Formula & Symmetry & Theory & Remark & Mean atomic volume [Å³ per atom] & experiment \\
\hline
B2 CsBr & - & vdW-DF3-opt2 & - & 38 & - \\
A15 Ti3Ir & Pm-3n & BEEF-vdW & - & 16 & volume = 15.71 Å³/atom (diffraction) \\
Mn$_2$BiO$_5$ & Pbam, No. 55 & r2SCAN & - & 12 & volume = 11.59 Å³/atom (diffraction) \\
hcp Er & - & AM05 & - & 29 & volume = 30.64 Å³/atom (diffraction) \\
α-NbO$_2$ & - & MS2 & - & 12 & volume = 11.72 Å³/atom (diffraction) \\
K3Ta2AsS11 & Cc & B3LYP & it relaxed far from the starting structure & 28 & volume = 24.22 Å³/atom (100 K, diffraction) \\
AgTi$_2$ & I4/mmm, No. 139 & r2SCANh & - & 17 & - \\
PbFCl-type BaClF & - & r2SCAN+D4 & - & 23 & volume = 23.56 Å³/atom (diffraction) \\